First-principles data

Task: estimate the HSE12 result for Ag2CdSiSSe3 (space group Cm) (biaxial ε∥ = -1%, (001) plane).
Answer: softest optical mode frequency at q = 0 (negative if unstable) 36.63 cm^-1

Task: estimate the r2SCAN result for ordered ZnCuAs0.75P0.25 (space group I4mm).
Answer: E_form -0.1 eV/atom

Task: estimate the WC result for Zr2Ni2Sn (space group Cmmm).
Answer: computed bandgap energy 0.0 eV

Task: estimate the HSE06 result for Sr2LaRu3O9 (space group P-3m1).
Answer: magnetic moment 0.3 Bohr magnetons per atom

Q: What does MS-PBEl give for B3 AlSb (at p = 1 GPa)?
A: The volume per atom is 30 Å^3/atom.
Experimentally, AlSb (F-43m) at ambient pressure has a volume of 28.86 Å³/atom (diffraction).

Task: estimate the r2SCAN+rVV10 result for NbF4 (space group I4/mmm) (+2% uniaxial strain along [100]).
Answer: softest optical mode frequency at q = 0 (negative if unstable) 50.78 cm^-1

Task: estimate the HSE06 result for ordered Sn0.25Si1.25Ge0.5C (space group P3m1).
Answer: computed bandgap energy 0.0 eV

Task: estimate the SevenNet-0 (machine-learned potential) result for AgCuAsO4 (space group I-4) (strained +3% in shear between [100] and [001]).
Answer: strain energy 0.629 meV/atom and shear stress 0.458 GPa

Task: estimate the PET-MAD-S 1.6+D3(BJ) (machine-learned potential) result for NaLiS (space group F-43m).
Answer: incompressibility 37 GPa

Q: What does MACE-MPA-0 (machine-learned potential) give for BaIrPdO6 (space group P312) (biaxial ε∥ = -1.6%, (0001) plane)?
A: The strain energy is 4.214 meV/atom and the mean in-plane normal stress in the tension-positive convention is -2.675 GPa.

Task: estimate the PET-OMat-S (machine-learned potential) result for CaAuAl4Ge2 (space group R-3m).
Answer: Hill-averaged shear modulus GH 29.86 GPa, Young's modulus (Voigt–Reuss–Hill average) 78.37 GPa, elastic stiffness coefficient c11 115.0 GPa, elastic stiffness coefficient c12 54.82 GPa, elastic stiffness coefficient c13 45.93 GPa and elastic stiffness coefficient c33 104.2 GPa

Task: estimate the LDA result for WOCl4 (space group I4) (biaxial ε∥ = +1%, (001) plane).
Answer: volume per atom 21 Å^3/atom
In the lab, unstrained WOCl4 (I4) shows a volume of 23.94 Å³/atom (diffraction).

Q: What does PBEsol give for V3B4 (space group Immm) (on the lattice of Ti3B4)?
A: The λ is 0.343 and the conduction-electron mean free path at room temperature is 5.719 nm.

Task: estimate the r2SCAN result for CdZnGeS4 (space group I-4).
Answer: softest optical mode frequency at q = 0 (negative if unstable) 77.15 cm^-1, ⟨ε∞⟩ 5.636, static refractive index n(0) averaged over directions 2.374 and ne − no -0.018

Task: estimate the PET-MAD-S 1.6 (machine-learned potential) result for CdSiF6 (space group R-3) (remark: without LO-TO splitting).
Answer: highest-frequency Γ mode without LO–TO splitting 699 cm^-1

Q: What does PET-MAD-S 1.6 (machine-learned potential) give for WTiC (space group P-3m1)?
A: The incompressibility is 212 GPa.